Experiment gives TiAg (P4/mmm) a volume of 17.17 Å³/atom (diffraction).
Q: What does GGA-PBEsol give for the Ti-Ag compound TiAg (#51)?
A: The atomic volume is 16.3 Å^3/atom.